GGA-PBEsol predicts that tetragonal CaSiN2 (I-42d, No. 122) has a volume of 11.9 Å³ per atom. Experimentally, CaSiN2 (Pbca) has a volume of 12.11 Å³/atom (150 K, diffraction).

MS-B86bl gives cubic SrCu5 (F-43m, No. 216) a volume of 15.4 Å³ per atom. In experiments on SrCu5 (P6/mmm), the volume is 16.21 Å³/atom (diffraction).